[DFT-PBEsol] CsGeI3 [R3m] (remark: doubtful: the k-mesh, or the interpolation on it, may be too coarse): volume = 41.5 Å³ per atom [lab value: volume = 42.79 Å³/atom (293 K, diffraction)]
[DFT-HSE06] BaHOBr [P63mc]: volume = 23.9 Å³ per atom
[B1WC] B4 MgS: volume = 22.3 Å³ per atom [lab value: MgS (Fm-3m): volume = 17.61 Å³/atom (diffraction)]
[HSEsol] SrPtSn₂Ge [I4mm, no. 107]: volume = 23.4 Å³ per atom
[DFT-PBEsol] Sr₄CuAuBi₂ [P4/mmm, no. 123], 1:1 superlattice: volume = 30.2 Å³ per atom
[DFT-PBEsol] Ni₃Pd₃Cd₂ [P3̄m1, no. 164], 2:2 superlattice: volume = 14.1 Å³ per atom
[DFT-PBEsol] Ni2Pd3Au [Cmmm]: volume = 13.7 Å³ per atom
[DFT-r2SCAN] HfScGa₄ [Pmma, no. 51], 2:2 superlattice: volume = 17.2 Å³ per atom
[DFT-PBEsol] Cu₂GeSSe₂ [Cmc2₁, no. 36]: volume = 20.0 Å³ per atom
[EAM (force field)] Co2Cu3Pd3 [Pmmm], 1 + 1 superlattice (remark: doubtful: it relaxed to a cell whose proportions differ from the given one's by over 8%): volume = 12.9 Å³ per atom
[PET-MAD-S 1.6 (machine-learned potential)] Lu₄Sb₂BiAs [R3̄m, no. 166], 2:2 superlattice: volume = 26.6 Å³ per atom
[DFT-PBEsol] BaSrGaNbO₆ [R3̄m, no. 166], 2:2 superlattice: volume = 12.6 Å³ per atom